crystal, symmetry, case, observed, method, remark, result
Al₂GaN₃, Cmc2₁, "(001) plane strained biaxially by -2.4%, remaining dimensions unchanged", -, PBEsol, without LO-TO splitting, top optical phonon 831 cm-1
Ge₅Si₃, P3m1, +1.2% [11̄00] uniaxial strain, -, GFN1-xTB (tight binding), -, calculated band gap 0.00 eV
1T-PtSe2, P-3m1, -, -, PBE+D3(BJ), -, energy of formation -0.38 eV/atom
InB₂N₂P, Cm, -, -, SCAN, doubtful: it includes the strain energy of another functional's geometry, energy of formation -0.24 eV/atom
wurtzite AlAs, P6₃mc, -, "AlAs (zincblende, F-43m): smallest direct gap 3.03 eV (300 K, excitonic gap, high impurity content, photoluminescence)", LAK, -, calculated smallest direct gap 2.493 eV
Ge₂HfTiO₆, Fm3̄m, -, -, LDA, -, volume 12.0 Å³/atom
Hf₂Li₆O₇, C2/c, +2.4% [100] uniaxial strain, -, PBE, -, longest distance from Hf to its first shell of neighbours 2.153 Å; mean transverse strain -0.523 %
PtCoAl2, Fm-3m, -, -, SevenNet-0 (machine-learned potential), -, elastic constant C11 130.5 GPa; elastic constant C12 168.7 GPa; elastic constant C44 55.72 GPa
HfCaO₂F₂, R3m, -2.4% [112̄0] uniaxial strain, -, PBE, doubtful: the cell may not be fully relaxed, volume 12.4 Å³/atom
ZnHgCd₃Te₅, Cm, -, -, Stillinger-Weber (force field), -, volume 32.7 Å³/atom
FeYO₃, R3̄c, -, -, LAK, doubtful: it includes the strain energy of another functional's geometry, energy of formation -2.70 eV/atom
Ba2SrTi3O9, P4mm, -2.4% biaxial strain in the (001) plane, -, PBEsol, -, volume 12.4 Å³/atom
SnGeO₄, Cmmm, "+2.4% [010] uniaxial strain, lateral dimensions fixed", -, GW (G0W0 from PBE), -, calculated smallest direct gap 2.436 eV
3R-WS₂, -, "(0001) plane strained biaxially by -2.25%, remaining dimensions unchanged", "unstrained WS2 (3R, R3m): optical gap 2.07 eV", PBE+D3(BJ), -, calculated band gap 0.90 eV
T-NbYO₄, -, -, NbYO4 (C2/c): volume 12.22 Å³/atom (diffraction), SevenNet-l3i5 (machine-learned potential), -, volume 12.9 Å³/atom
ZnCd₃S₄, P4̄3m, +1% (001) biaxial strain, -, revPBE+U, -, mean electronic relative permittivity 5.840